{"compound": "GaBiSe4", "space_group": "Cmmm", "method": "PBEsol", "calculated VBM–CBM gap [eV]": 0.0}
{"compound": "CsRb3Pd2H8", "space_group": "P-4", "method": "HSE06", "calculated VBM–CBM gap [eV]": 4.3}
{"compound": "La2CuZnSi2", "space_group": "Amm2", "method": "HSEsol", "calculated VBM–CBM gap [eV]": 0.0}
{"compound": "sinoite (Si2N2O)", "system": "biaxial ε_∥ = -3%, (010) plane", "method": "LDA", "calculated VBM–CBM gap [eV]": 5.5}
{"compound": "CdI2-type HfSe2", "method": "HLE17", "calculated VBM–CBM gap [eV]": 0.9, "experimental value": "band gap 1.22 eV (CdI2-type layered hexagonal, single crystal, 300 K, optical absorption)"}
{"compound": "SbGaSO6", "space_group": "P312", "method": "r2SCAN0", "calculated VBM–CBM gap [eV]": 3.6}
{"compound": "Sr2Ca4TeSe5", "space_group": "C2", "method": "DD-RSH-CAM+SOC", "calculated VBM–CBM gap [eV]": 3.2}
{"compound": "Sr2BiSbO6", "space_group": "R-3", "method": "DD-RSH-CAM", "calculated VBM–CBM gap [eV]": 4.2}
{"compound": "Ag3CuAu2Sn2", "space_group": "Amm2", "system": "keeping the Ag3CuNi2Sn2 lattice", "method": "PBEsol", "calculated VBM–CBM gap [eV]": 0.0}
{"compound": "Sr2Au2AsP", "space_group": "Amm2", "method": "LDA", "calculated VBM–CBM gap [eV]": 0.0}
{"compound": "Pd3In", "space_group": "Pm-3m", "system": "under uniaxial strain of +1.6% in the [110] direction, other dimensions fixed", "method": "HSE06", "calculated VBM–CBM gap [eV]": 0.0}
{"compound": "LuAgSeTe", "space_group": "R-3m", "method": "PBE0+SOC", "calculated VBM–CBM gap [eV]": 2.4}
{"compound": "BeCd2HgSe4", "space_group": "Pmm2", "method": "HSE06", "calculated VBM–CBM gap [eV]": 1.4}
{"compound": "Zn2Sn2SeTe3", "space_group": "R3m", "method": "HSE06", "calculated VBM–CBM gap [eV]": 0.0}
{"compound": "InAl3Sb2P2", "space_group": "P3m1", "method": "HSE06", "calculated VBM–CBM gap [eV]": 0.8}
{"compound": "Sr3CaO4", "space_group": "P-43m", "method": "r2SCAN", "calculated VBM–CBM gap [eV]": 2.9}